Computed values

| formula | symmetry | system | method | result | experiment |
|---|---|---|---|---|---|
| AlGa2Te3 | C2/m | - | r2SCAN+rVV10 | theoretical density 4.93 g/cm^3; energy relative to the most stable decomposition products -4 meV per atom; cohesive energy per atom 3.32 eV/atom | - |
| BaNH2I | Pnma | - | diffusion Monte Carlo on cohesion (with LDA's fixed nodes, against r2SCAN+rVV10) | diffusion Monte Carlo correction to the cohesive energy -0.11 eV/atom | - |
| PtMgLiP | P63mc | - | DFT-PBE | volume 15.6 Å³ per atom | - |
| NiAs-type titanium monoantimonide | - | - | PBEsol+DMFT at 600 K with a fixed double counting, paramagnetic | DFT+DMFT mass enhancement factor 1.3; DMFT Sommerfeld coefficient Cel/T per formula unit 6.6 mJ/(mol K²); maximum instantaneous local moment along a single axis (DMFT) 1.66 Bohr magnetons; max. long-lived local moment mz (DMFT, PM phase) 0.3 Bohr magnetons | - |
| Ag2KBS3 | P2/c | - | DFT (r2SCAN) | formation energy from the elements -0.60 eV/atom | - |
| ThLaPN4 | P21/m | - | r2SCAN+rVV10 | formation energy from the elements -1.57 eV/atom | - |
| PaAs2 | P4/nmm | - | DFT (r2SCAN) | bulk modulus 116 GPa | - |
| Cu2BiO4 | I41/a | - | DFT-PBE | net magnetization 0.07 μ_B/atom | - |
| Hf3Au | Pm-3n | - | DFT-PBE | formation energy from the elements -0.28 eV/atom | - |
| VUN3 | Pnma | - | DFT-PBE | theoretical density 10.06 g/cm^3; energy relative to the most stable decomposition products 136 meV per atom; cohesive energy per atom 6.62 eV/atom; electronic DOS g(EF) 0.63 per eV per atom | - |
| Al3Ni4 | R-3 | - | DFT (r2SCAN) | volume 11.5 Å³ per atom | - |
| Ni2TmB2 | C2/c | - | DFT-PBE | volume 11.9 Å³ per atom | - |
| Mn3Ba2As4 | Amm2 | element: Mn | r2SCAN+U+V (U and V by linear response) | largest magnetic moment on any atom calculated with r2SCAN+U+V 4.41 Bohr magnetons | - |
| Co4Si | R-3m | - | DFT (r2SCAN) | formation energy from the elements -0.17 eV/atom | - |
| FeMnO3 | Ibca | - | r2SCAN+U | formation energy from the elements -1.84 eV/atom | - |
| RuBiSe | P21/c | - | DFT (r2SCAN) | bulk modulus 118 GPa | - |
| Cs3RhF6 | C2/m | - | DFT (r2SCAN) | net magnetization 0.00 μ_B/atom | - |
| V3AsTe3 | P63/m | - | DFT (r2SCAN) | formation energy from the elements -0.56 eV/atom | - |
| shandite-type Pb2Ni3Se2 | - | - | DFT-PBE | volume 19.5 Å³ per atom | volume 18.59 Å³/atom (diffraction) |
| TiVSb | P63/mmc | - | DFT (r2SCAN) | formation energy from the elements -0.31 eV/atom | - |
| ThMn4N4 | I4/m | - | r2SCAN+rVV10 | net magnetization 0.00 μ_B/atom | - |
| SrSi2-type barium disilicide | - | - | DFT (r2SCAN) | net magnetization 0.00 μ_B/atom | - |
| GaAuZnO3 | R3m | - | hybrid DFT (HSE06) | calculated band-gap energy 0.91 eV | - |
| Os3MnGd2 | P63/mmc | - | DFT (r2SCAN) | volume 18.1 Å³ per atom | - |